First-principles data

tetragonal Cl1 Ni2 P1 (space group P4̄m2, no. 115), +0.8% biaxial strain in the (110) plane
functional: DFT (PBE)
strain along the (110) plane normal: -1.372 %

PbSrZr2O6 (space group P4mm)
functional: SevenNet-0 (machine-learned potential)
remark: without LO-TO splitting
highest phonon wavenumber at q = 0 (without LO–TO splitting): 746 cm⁻¹

tetragonal NaBiTi₂O₆ (sodium bismuth titanium oxide) (space group P4mm, no. 99)
functional: r2SCAN meta-GGA
remark: doubtful: it relaxed to a cell whose proportions differ from the given one's by over 8%
theoretical direct band gap: 2.868 eV
expt.: Na0.5Bi0.5TiO3 (alloy, R3c): optical gap = 3.03 eV (ceramic, UV-visible)

hexagonal MnSb
functional: PET-OMat-S (machine-learned potential)
remark: without LO-TO splitting
highest phonon wavenumber at q = 0 (without LO–TO splitting): 227 cm⁻¹

orthorhombic CrZn₂Te₃ (chromium zinc telluride) (space group Imm2, no. 44), at 6 GPa
functional: DFT (PBE)
theoretical energy band gap: 0.00 eV

rhombohedral ordered AlAs₀.₅P₀.₅ (space group R3m, no. 160), +1.5% biaxial strain in the (11-20) plane
functional: DFT (PBEsol)
lowest ω_opt(Γ) (< 0 if imaginary): 62.52 cm⁻¹
ε_∞ (isotropic average): 9.002
n_∞ (orientational average): 3.000

hexagonal Al₂InGaO₆ (aluminum indium gallium oxide) (space group P6̄m2, no. 187)
functional: SevenNet-0 (machine-learned potential)
formation enthalpy: -2.05 eV atom⁻¹

MnI2 (space group C2/m), +1.2% uniaxial strain along [010]
functional: rev-vdW-DF2
average volume per atom: 32.8 Å3/atom

tetragonal TiO₂ (titanium oxide) (space group P4₂/nmc, no. 137)
functional: MACE-MPA-0+D3(BJ) (machine-learned potential)
remark: doubtful: the cell is unstable against strain in DFT
C11: 185.5 GPa
C12: 312.6 GPa
C13: 31.40 GPa
C33: 118.4 GPa
C44: -265.7 GPa

Br1 Cr1 S1, nanosheet, +2.4% uniaxial strain in its plane, at right angles to a shortest lattice vector
functional: MS2
net spin moment: 1.00 μB per atom

SbI3Cl8 (space group P-1), +1% uniaxial strain along [100], other dimensions held
functional: MACE-MPA-0+D3(BJ) (machine-learned potential)
strain energy: 0.177 meV per atom
axial stress under uniaxial loading (tensile positive): 0.167 GPa

tetragonal intermetallic Fe₂Co₂Pt (space group I4mm, no. 107)
functional: DFT-LDA
largest local magnetic moment (spin contribution): 2.545 μB

rhombohedral TaVGe₂ (tantalum vanadium germanide) (space group R3̄m, no. 166)
functional: DFT (PBE)
remark: not the ground state
density: 9.135 g/cm3
mean NN distance: 2.554 angstrom
cell parameter a: 3.673 angstrom
c lattice constant: 17.60 angstrom
average distance from the Ge site to its 6 nearest neighbors: 2.580 angstrom

monoclinic Ge6 S1 Se5 (space group C2/m, no. 12)
functional: PW91
remark: doubtful: the gap is so narrow that the bands may be crossed or inverted
theoretical energy band gap: 0.14 eV

tetragonal Hf₂ZrTiS₈ (hafnium zirconium titanium sulfide) (space group P4̄2m, no. 111)
functional: DFT-LDA
remark: doubtful
effective mass of electrons: 0.22 m_0

monoclinic Ge11 Si1 (space group Cm, no. 8)
functional: GFN1-xTB (tight binding)
remark: without LO-TO splitting
highest phonon wavenumber at q = 0 (without LO–TO splitting): 307 cm⁻¹

tetragonal LaBiAl₂O₆ (lanthanum bismuth aluminum oxide) (space group P4₂/mcm, no. 132)
functional: r2SCAN meta-GGA
effective mass of electrons: 0.48 m_0

rhombohedral LaYAl₂O₆ (lanthanum yttrium aluminum oxide) (space group R32, no. 155), +1.8% shear strain between [1-100] and [0001]
functional: HSE06@PBE
theoretical direct band gap: 6.042 eV

Ni5Zn4Ga (space group P4/m)
functional: DFT (PBE)
average volume per atom: 12.2 Å3/atom

rhombohedral ordered Ba₀.₅Ca₀.₅F₂ (space group R3̄m, no. 166)
functional: DFT (PBE)
formation enthalpy: -3.85 eV atom⁻¹

pyrochlore La₂Ti₂O₇ (space group Fd3̄m, no. 227), +1% uniaxial strain along [110]
functional: CHGNet 0.3.0 (machine-learned potential)
average volume per atom: 13.1 Å3/atom
expt.: unstrained La2Ti2O7 (P21): volume = 12.65 Å³/atom (diffraction)

MnFeCo2Ni4 (space group Pmm2), +2.25% biaxial strain in the (001) plane, other dimensions held
functional: DFT (PBEsol)
mean NN distance: 2.478 angstrom
minimum first-shell distance around Ni: 2.460 angstrom
maximum distance from Ni to its first-shell neighbors: 2.521 angstrom

MgSiSe3 (space group Cm), at 1.5 GPa
functional: HSE06@PBE
theoretical direct band gap: 1.716 eV

Cd7MgSe8 (space group P3m1)
functional: DFT-LDA
remark: doubtful: it includes the strain energy of another functional's geometry
formation enthalpy: -0.61 eV atom⁻¹

monoclinic C1 Ge1 Sn2 (space group Pm, no. 6)
functional: DFT (PBE)
average distance from the C site to its 4 nearest neighbors: 2.093 angstrom

rock-salt TiC (space group Fm3̄m, no. 225)
functional: r2SCAN meta-GGA
average volume per atom: 10.1 Å3/atom
expt.: volume = 10.13 Å³/atom (diffraction)

In3Na5O4 (space group C2/m), on the lattice of In3Ag5O4
functional: DFT (PBE)
near-Fermi-level density of states (DOS, window half-width ≈ 0.4 eV): 0.315 states/eV per atom

rhombohedral ordered Al₀.₅Ga₁.₅O₃ (space group R3, no. 146), +1.6% biaxial strain in the (10-10) plane
functional: PBE+D3
theoretical direct band gap: 3.184 eV
expt.: Al0.5Ga1.5O3 (alloy, monoclinic beta, C2/m): band gap = 5.15 eV (film, XPS energy loss onset)

monoclinic ordered Sn₀.₅Ge₀.₅O₂ (space group P2/c, no. 13), -3.6% biaxial strain in the (100) plane
functional: PET-OMAD-S (machine-learned potential)
strain energy: 27.65 meV per atom
mean in-plane stress (negative in compression): -12.12 GPa

trigonal P2 Pd3 S8 (space group P3̄m1, no. 164), -1% biaxial strain in the (0001) plane
functional: PBE+D3(BJ)
strain along the (0001) plane normal: 0.752 %

TaVO5 (space group P21/m), -1.5% biaxial strain in the (010) plane
functional: DFT (PBEsol)
theoretical direct band gap: 1.651 eV

cubic ordered Si₀.₂₅Ge₀.₇₅C (space group P4̄3m, no. 215), +3% biaxial strain in the (111) plane
functional: GW (G0W0 from PBE)
theoretical energy band gap: 2.17 eV